Hf1 Ta1 V4 (R3̄m), (112̄0) in-plane biaxial strain of -1.5% by GGA-PBE -> computed band gap 0.0 eV
pyrite-type HAlO₂, uniaxial strain ∥ [001]: +2.4% by GGA-PBE -> computed band gap 5.4 eV
NbMo4 (R-3m) by GGA-PBEsol -> density 9.802 g/cm³, mean distance to the nearest neighbour 2.667 Å, lattice constant a 3.009 Å, lattice constant c 30.89 Å, mean distance from the Nb site to its 12 nearest neighbours 2.876 Å
Ge2 Pb1 Te3 (P3̄m1) by PET-MAD-S 1.6 (machine-learned potential) -> volume 29 Å³ per atom
SiC (P3m1) by r²SCAN -> computed smallest direct gap 3.294 eV [lab value: SiC (3C, F-43m): smallest direct gap = 6.0 eV (298 K)]
Ca1 Hf2 O6 Sr1 (Amm2) by GGA-PBEsol -> energy of formation -3.5 eV per atom
Hg1 S2 Sb1 Se1, ultrathin sheet by HSE06@PBE -> electron affinity 4.5 eV
zinc blende cadmium sulfide by PW91 -> shear modulus (Hill average) 17.30 GPa, Young's modulus (Hill average) 46.93 GPa, elastic constant C11 67.46 GPa, elastic constant C12 48.07 GPa, elastic constant C44 25.47 GPa [lab value: CdS (P63mc): Young's modulus = 41 GPa (polycrystal, 298 K); CdS (hexagonal, P63mc): shear modulus = 15 GPa (polycrystal, 293 K)]
TiCl3 (P-31m) by PBE+D3(BJ) -> volume 22 Å³ per atom [lab value: TiCl3 (R-3): volume = 24.04 Å³/atom (diffraction)]
HfCl4 (P2/c) by PBE+D3(BJ) -> volume 27 Å³ per atom [lab value: volume = 27.35 Å³/atom (diffraction)]
Cs2ClBr (P4/mmm) by GW (G0W0 from PBE) -> computed smallest direct gap 6.666 eV
Cd1 Cs2 O3 Zn1 (Pc), (100) in-plane biaxial strain of +3% by HSE06@PBE -> computed band gap 2.4 eV
Nb1 O6 Zr2 (P3̄m1), (0001) in-plane biaxial strain of +2.4% by r²SCAN -> volume 11 Å³ per atom
As1 Bi1 Te2 (P3m1) by PBE+D3 (remark: doubtful: it includes the strain energy of another functional's geometry) -> energy of formation -0.1 eV per atom
layered perovskite Sr₂VO₄ by optB86b-vdW -> net moment 0.1 μB per atom
B3 Ni1 Pd2 (Cmcm), uniaxial strain ∥ [010]: +3% by GGA-PBEsol -> volume 9 Å³ per atom